r²SCAN gives VCr3 [P4/mmm] a spontaneous magnetization of 0.12 T and a spin polarization P at the Fermi energy of -58 %.
r²SCAN predicts that Rh2 Sc3 Y2 [C2/m] has a spontaneous magnetization of 0.064 T and a spin polarization P at the Fermi energy of 25 %.
r2SCAN+rVV10 predicts that Br8 K1 Pu2 Sn1 [P2/m] has a spontaneous magnetization of 0.30 T and a spin polarization P at the Fermi energy of 100 %.
r²SCAN predicts that Ir1 Ni4 Pd1 [P4/mmm] has a spontaneous magnetization of 0.64 T and a spin polarization P at the Fermi energy of -59 %.
r²SCAN gives beta-Mn₃Al₉Si a spontaneous magnetization of 0.33 T and a spin polarization P at the Fermi energy of -4 %.
r²SCAN predicts that Eu1 Sn1 Yb1 [P6₃/mmc] has a spontaneous magnetization of 0.91 T and a spin polarization P at the Fermi energy of 88 %.
r2SCAN+rVV10 predicts that Cs2 Pa1 Sn1 Te4 [P2/m] has a spontaneous magnetization of 0.036 T.
r²SCAN predicts that Eu2Sn2O7 [Fd-3m] has a spontaneous magnetization of 0.96 T.
r2SCAN+rVV10 predicts that CsYPuBr6 [P-31c] has a spontaneous magnetization of 0.19 T.
r²SCAN gives Mn2 Ni1 S4 [Fd3̄m] a spontaneous magnetization of 0.59 T and a spin polarization P at the Fermi energy of 100 %.
r2SCAN+rVV10 gives Cs3 La3 S8 U1 [R3̄m] a spontaneous magnetization of 0.046 T.
r2SCAN+rVV10 predicts that Hf1 Mn2 Se6 Tl3 [C2/m] has a spontaneous magnetization of 0.36 T and a spin polarization P at the Fermi energy of 89 %.
In the lab, Sb1 Te1 U1 (P4/nmm) shows a saturation moment per atom of 0.6433 μB (2 K, vibrating-sample magnetometry). r2SCAN+rVV10 gives Sb1 Te1 U1 [P4/nmm] a spontaneous magnetization of 0.37 T and a spin polarization P at the Fermi energy of 76 %.
r²SCAN predicts that Cr1 Pt9 Ti2 [P4/mmm] has a spontaneous magnetization of 0.22 T and a spin polarization P at the Fermi energy of 33 %.
r²SCAN predicts that Al1 Fe2 [P3̄m1] has a spontaneous magnetization of 1.51 T and a spin polarization P at the Fermi energy of -16 %.
r²SCAN predicts that Cs(Cl2)(NO3)2 [P-1] has a spontaneous magnetization of 0.055 T and a spin polarization P at the Fermi energy of -100 %.
r²SCAN predicts that Co8 La1 Mg3 [R3m] has a spontaneous magnetization of 0.80 T and a spin polarization P at the Fermi energy of -61 %.
r²SCAN predicts that Fe5 Ta1 [F4̄3m] has a spontaneous magnetization of 1.77 T and a spin polarization P at the Fermi energy of -17 %.
r²SCAN gives Cu2 Ni3 Pd4 [C2/m] a spontaneous magnetization of 0.36 T and a spin polarization P at the Fermi energy of -65 %.
r2SCAN+U gives Cr2 Fe1 O24 P6 V3 [P1] a spontaneous magnetization of 0.083 T.
r²SCAN gives NiPd14Sb [Amm2] a spontaneous magnetization of 0.17 T and a spin polarization P at the Fermi energy of -48 %.
r²SCAN predicts that Al1 Au1 C2 Ti4 [P6̄m2] has a spontaneous magnetization of 0.042 T and a spin polarization P at the Fermi energy of -17 %.
r²SCAN predicts that Sc8RuGa2 [C2/m] has a spontaneous magnetization of 0.15 T and a spin polarization P at the Fermi energy of 43 %.
r²SCAN gives Ir1 Ru3 V4 [Pmmm] a spontaneous magnetization of 0.45 T and a spin polarization P at the Fermi energy of 77 %.
r²SCAN predicts that Ni3Pt4Ga [I4/mmm] has a spontaneous magnetization of 0.37 T and a spin polarization P at the Fermi energy of -57 %.
r2SCAN+U+rVV10 predicts that Br6 Li2 Mn1 Na1 [P1] has a spontaneous magnetization of 0.19 T.
r²SCAN gives Al1 Co3 [Fm3̄m] a spontaneous magnetization of 1.26 T and a spin polarization P at the Fermi energy of -58 %.
r²SCAN gives Cu2 Sc3 Ti1 [P4mm] a spontaneous magnetization of 0.22 T and a spin polarization P at the Fermi energy of 14 %.
r2SCAN+U+rVV10 gives K6NiBr8 [Fm-3m] a spontaneous magnetization of 0.044 T.
r²SCAN predicts that Cu1 Ni1 [Pmmn] has a spontaneous magnetization of 0.24 T and a spin polarization P at the Fermi energy of -61 %.
r²SCAN predicts that AgCr2S4 [P2/m] has a spontaneous magnetization of 0.46 T and a spin polarization P at the Fermi energy of 80 %.
r2SCAN+U gives Cs5 F12 U2 [C2/m] a spontaneous magnetization of 0.14 T and a spin polarization P at the Fermi energy of 100 %.